Computed values

Rb2TeS4 (C2/m) | HSE06 with spin-orbit coupling | calculated E_g: 2.31 eV
chalcopyrite CaGeN2 | evGW0 | calculated E_g: 4.52 eV
LuGaF6 (R-3) | DFT (r2SCAN) | static dielectric constant κ: 6.2
ZnV2O6 (P-1) | DFT (r2SCAN) | ρ: 4.36 g cm⁻³ | energy relative to the most stable decomposition products: 9 meV per atom | atomization energy per atom: 5.42 eV/atom [lab value: ZnV2O6 (C2): density 4350 kg/m³]
HgSbAsS4 (P1) | hybrid DFT (HSE06) | calculated minimum direct band gap: 2.12 eV
ZnSnTa2O8 (P2) | DFT (r2SCAN) | electron band mass: 1.53 m₀
maleevite (BaSi2B2O8) | DFT (r2SCAN) | mean atomic volume: 11.7 Å³/atom [lab value: volume 11.57 Å³/atom (diffraction)]
KSn2Se4 (Cm) | r2SCAN+rVV10 | mean atomic volume: 32.3 Å³/atom
PbMg2SnO6 (R3) | hybrid DFT (HSE06) | formation energy per atom: -1.84 eV/atom
CsSn2F5 (Fmm2) | hybrid DFT (HSE06) | calculated minimum direct band gap: 4.57 eV
half-Heusler ZrPdSn | r2SCAN+rVV10 | mean atomic volume: 21.2 Å³/atom [lab value: volume 21.05 Å³/atom (diffraction)]
NbB2 (P63/mmc) | PBEsol, quasi-harmonic to first order | PBEsol coefficient of linear thermal expansion (CLTE) at 300 K, averaged over the three axes: 6.0 ppm/°C | PBEsol mean coefficient of linear thermal expansion (CLTE) between 300 and 1000 K: 7.7 ppm/°C | PBEsol Grüneisen parameter γ at 300 K: 1.41 [lab value: NbB2 (P6/mmm): linear thermal expansion coefficient 8 10⁻⁶/K (300 to 1300 K)]
Li2CoO2F (P-3m1) | r2SCAN+U, harmonic | minimum Γ-point optical phonon frequency using r2SCAN with a Hubbard U correction (imaginary modes negative): 146 1/cm | highest zone-centre mode frequency from r²SCAN+U, neglecting LO–TO splitting: 669 1/cm | wavenumber of the softest cell-doubling mode from r²SCAN+U (negative when imaginary): 68 1/cm | r2SCAN+U most negative phonon frequency (0 if no imaginary modes): 0 1/cm | maximum phonon frequency (r2SCAN+U): 709 1/cm | average vibrational frequency from r2SCAN with a Hubbard U correction: 402 1/cm
YbCd2P2 (P-3m1) | hybrid DFT (HSE06) | calculated E_g: 1.06 eV
ScZr2Ru2Cu (P-3m1), wavelength: 633, thickness: 10 | DFT (PBE) | smallest eigenvalue of the plasma frequency tensor: 3.99 eV | reflectance R at λ = 633 nm: 54 % | localized surface plasmon resonance quality factor −ε_1/ε_2 at 633 nm: 0.00 | CIE 1976 lightness (L*): 76 | a*: 4 | CIE 1976 colour parameter b*: 0.00
Ag2HgF4 (P43212) | r2SCAN+rVV10 with independent particles and HSE06's gap, where absorption reaches 1 per μm (remark: 0.55 eV above the gap) | absorption onset (α = 1 μm⁻¹): 2.17 eV
BaHg2O2 (C2/m) | G0W0 from r2SCAN (with r2SCAN's spin-orbit coupling added) | calculated smallest direct gap from G0W0 with spin-orbit coupling: 3.08 eV | calculated ΔE_g (direct minus fundamental, SOC-corrected G0W0): 0.00 eV
NaTlCl3 (R3) | r2SCAN+rVV10 | ρ: 4.13 g cm⁻³ | atomization energy per atom: 2.96 eV/atom
Rh3Sn7 (Im-3m) | a learned potential, Reuss's bound at 300 K, on a structure that the potential relaxed and DFT didn't | Reuss bulk modulus at 300 K from a machine-learning interatomic potential: 110.6 GPa
α-PdCl2 | strained cells' stresses (r2SCAN+rVV10) | longitudinal elastic constant supplied to AMSET: 37 GPa
Hf2ZrTiH4 (Cmmm) | DFT (r2SCAN) | magnetization M: 0.00 μB/atom
MgPd6BBi (P42/mmc) | DFT (r2SCAN) | mean atomic volume: 15.5 Å³/atom
BaAlH5 (P21) | DFT (r2SCAN) | formation energy per atom: -0.43 eV/atom
Hf2TaSi2 (P4/mbm) | DFT (PBEsol) | magnetization M: 0.00 μB/atom